Computed values

## NaCl-type gallium telluride
PBEsol results
unit cell dimension a: 5.794 Å
theoretical density: 6.739 g/cm3
average nearest-neighbour interatomic distance: 2.897 Å
shortest Ga–neighbor distance in the first coordination shell: 2.897 Å
d$_{max}$ from Ga to its first coordination shell: 2.897 Å
lab value: GaTe (monoclinic, C2/m): density = 5.44 g/cm³

## Sc$_{2}$Co$_{3}$Ga [R$\bar{3}$m], uniaxial [1$\bar{1}$00] strain of +0.5%
r²SCAN results
unit cell dimension a: 5.022 Å
unit-cell parameter c: 11.48 Å
theoretical density: 6.705 g/cm3
average nearest-neighbour interatomic distance: 2.529 Å
shortest Ga–neighbor distance in the first coordination shell: 2.399 Å
d$_{max}$ from Ga to its first coordination shell: 2.399 Å

## HfSeH$_{2}$ [R3m], -0.75% (0001) biaxial strain
HSE06 results
unit cell dimension a: 3.447 Å
unit-cell parameter c: 13.73 Å
theoretical density: 9.153 g/cm3
average nearest-neighbour interatomic distance: 2.158 Å
shortest Se–neighbor distance in the first coordination shell: 2.562 Å
d$_{max}$ from Se to its first coordination shell: 3.183 Å

## ScBi$_{3}$S$_{6}$ [R$\bar{3}$]
r²SCAN results
unit cell dimension a: 11.84 Å
unit-cell parameter c: 13.09 Å
theoretical density: 5.418 g/cm3
average nearest-neighbour interatomic distance: 2.605 Å
mean Bi–neighbor distance (6 nearest neighbors): 2.849 Å

## TaRuCu$_{2}$ [I4/mmm]
r²SCAN results
unit cell dimension a: 3.636 Å
unit-cell parameter c: 8.183 Å
theoretical density: 12.56 g/cm3
average nearest-neighbour interatomic distance: 2.571 Å

## Y3SbTe2 [Immm]
r²SCAN results
unit cell dimension a: 4.373 Å
lattice parameter b: 6.168 Å
unit-cell parameter c: 13.15 Å
theoretical density: 6.028 g/cm3
average nearest-neighbour interatomic distance: 3.055 Å

## nickel stannate (NiSnO$_{3}$) [R$\bar{3}$]
HSE06 results
unit cell dimension a: 5.244 Å
unit-cell parameter c: 13.98 Å
theoretical density: 6.743 g/cm3
average nearest-neighbour interatomic distance: 2.032 Å
shortest Ni–neighbor distance in the first coordination shell: 2.065 Å
d$_{max}$ from Ni to its first coordination shell: 2.145 Å

## Rb$_{4}$HCl$_{3}$ [Cmmm], under 2 GPa
r²SCAN results
unit cell dimension a: 8.905 Å
lattice parameter b: 12.57 Å
unit-cell parameter c: 4.443 Å
theoretical density: 3.000 g/cm3
average nearest-neighbour interatomic distance: 3.087 Å
shortest H–neighbor distance in the first coordination shell: 3.022 Å

## Zn6S5Te [Cm], +2% uniaxial strain along [010]
HSE06 results
unit cell dimension a: 20.22 Å
lattice parameter b: 4.004 Å
unit-cell parameter c: 6.740 Å
theoretical density: 4.372 g/cm3
average nearest-neighbour interatomic distance: 2.370 Å
shortest Zn–neighbor distance in the first coordination shell: 2.321 Å

## Ti$_{2}$VMoC$_{4}$ [R3m]
r²SCAN results
unit cell dimension a: 3.027 Å
unit-cell parameter c: 29.79 Å
theoretical density: 6.123 g/cm3
average nearest-neighbour interatomic distance: 2.134 Å

## Ni$_{2}$CuSn [I4/mmm], -2% (001) biaxial strain
r²SCAN results
unit cell dimension a: 3.780 Å
unit-cell parameter c: 7.159 Å
theoretical density: 9.727 g/cm3
average nearest-neighbour interatomic distance: 2.603 Å
shortest Cu–neighbor distance in the first coordination shell: 2.603 Å
d$_{max}$ from Cu to its first coordination shell: 2.673 Å

## Ti4RhPd [P4/mmm]
r²SCAN results
unit cell dimension a: 3.064 Å
unit-cell parameter c: 9.953 Å
theoretical density: 7.124 g/cm3
average nearest-neighbour interatomic distance: 2.706 Å

## TaNb3Ni2 [Amm2], -0.8% biaxial strain in the (100) plane
r²SCAN results
unit cell dimension a: 3.609 Å
lattice parameter b: 4.167 Å
unit-cell parameter c: 12.23 Å
theoretical density: 10.42 g/cm3
average nearest-neighbour interatomic distance: 2.606 Å
shortest Ni–neighbor distance in the first coordination shell: 2.596 Å

## RbYS$_{2}$ [R$\bar{3}$m], under 1 GPa
PBEsol results
unit cell dimension a: 3.991 Å
unit-cell parameter c: 22.52 Å
theoretical density: 3.824 g/cm3
average nearest-neighbour interatomic distance: 2.860 Å
shortest S–neighbor distance in the first coordination shell: 2.731 Å
d$_{max}$ from S to its first coordination shell: 2.731 Å
lab value: RbYS2 (R-3m) at ambient pressure: a = 4.044 Å (X-ray diffraction)

## Mg$_{6}$NiPtPd$_{4}$ [I4/mmm]
r²SCAN results
unit cell dimension a: 4.258 Å
unit-cell parameter c: 20.29 Å
theoretical density: 7.451 g/cm3
average nearest-neighbour interatomic distance: 2.708 Å
shortest Pt–neighbor distance in the first coordination shell: 2.688 Å
d$_{max}$ from Pt to its first coordination shell: 3.011 Å

## NbVW$_{2}$ [P4/mmm]
r²SCAN results
unit cell dimension a: 3.150 Å
unit-cell parameter c: 6.302 Å
theoretical density: 13.58 g/cm3
average nearest-neighbour interatomic distance: 2.709 Å